{"compound": "AgGe₂Te₃", "space_group": "P-1, #2", "method": "HSE06 hybrid DFT", "calculated minimum direct band gap [eV]": 1.10}
{"compound": "BaBi₂O₇B₂", "space_group": "P6₃/m, #176", "method": "r2SCAN+rVV10", "calculated minimum direct band gap [eV]": 3.62}
{"compound": "GdTlK₂I₆", "space_group": "R3, #146", "method": "HSE06 hybrid DFT", "calculated minimum direct band gap [eV]": 3.91, "calculated E_g (with SOC) [eV]": 3.53}
{"compound": "Al₂CaSiN₄", "space_group": "I-42m, #121", "method": "r2SCAN meta-GGA", "calculated minimum direct band gap [eV]": 4.09}
{"compound": "Y₄Ba₃O₉", "space_group": "R3, #146", "method": "HSE06 hybrid DFT", "calculated minimum direct band gap [eV]": 5.18, "volumetric mass density [g cm⁻³]": 5.59, "decomposition energy (negative if stable) [meV per atom]": 7, "experiment": "band gap 5.59 eV (powder, diffuse reflectance)"}
{"compound": "GeMoO₄", "space_group": "C2/m, #12", "method": "HSE06 hybrid DFT", "calculated minimum direct band gap [eV]": 1.73, "volumetric mass density [g cm⁻³]": 6.38}
{"compound": "Mo₂CuTmO₈", "space_group": "C2/c, #15", "method": "HSE06 hybrid DFT", "remark": "4f levels left out", "calculated minimum direct band gap [eV]": 1.42}
{"compound": "Bi4Te3S3", "space_group": "R3m", "method": "HSE06 hybrid DFT", "calculated minimum direct band gap [eV]": 0.66, "experiment": "Bi2Te1.5S1.5 (alloy, R-3m): band gap 0.2 eV (ARPES at 10-80 K)"}